Calculated properties

Q: What does GFN1-xTB (tight binding) give for open-framework silicon (Si24) (biaxially strained by -0.5% in the (010) plane) (remark: without LO-TO splitting)?
A: The maximum zone-center phonon frequency (no LO-TO splitting) is 484 cm-1.
Experiment gives unstrained Si (Fd-3m) a highest zone-centre phonon of 520.9 cm⁻¹ (Raman).

Q: What does r2SCAN give for tetragonal AuSbSn (P4/nmm)?
A: The ρλ along the c-axis is 17.33 10⁻¹⁶ Ω m².

Task: estimate the PBEsol result for rhombohedral Be<sub>3</sub>Zn<sub>2</sub>SeTe<sub>4</sub> (R3m) (-0.75% strain applied along the [11-20] axis).
Answer: c-axis length 49.48 angstrom, ρ 5.364 g/cc, nearest-neighbor distance averaged over all atoms 2.402 angstrom, shortest Zn nearest-neighbour distance 2.458 angstrom, maximum first-shell bond length around zinc 2.621 angstrom and mean transverse strain ε<sub>trans</sub> 0.181 %

Task: estimate the WC result for tetragonal Hg<sub>5</sub>Cu (P4/mmm).
Answer: near-Fermi-level density of states (DOS, window half-width ≈ 0.2 eV) 0.337 states/eV per atom

Q: What does r2SCAN give for orthorhombic Ti<sub>3</sub>Mg<sub>5</sub> (Pmmm)?
A: The E<sub>form</sub> is 0.13 eV atom⁻¹.

Q: What does LDA give for orthorhombic WMoRhCu (Pmmm) (constrained to the WMoRhPt lattice)?
A: The near-Fermi-level density of states (DOS, window half-width ≈ 0.2 eV) is 0.983 states/eV per atom and the mean Fermi velocity ⟨v<sub>F</sub>⟩ is 3.518 10⁵ m/s.

Task: estimate the r2SCAN result for Na3TeF (Pm-3m).
Answer: mean κ<sub>lat</sub> (T = 300 K) 2.017 W/m·K and Tr(κ<sub>L</sub>)/3 at 300 K with zero isotopic mass variance 2.025 W/m·K

Task: estimate the HISS result for tetragonal Ta<sub>3</sub>Mg (P4/mmm) (constrained to the Ta<sub>3</sub>In lattice).
Answer: near-Fermi-level density of states (DOS, window half-width ≈ 0.2 eV) 0.612 states/eV per atom and mean Fermi velocity ⟨v<sub>F</sub>⟩ 4.383 10⁵ m/s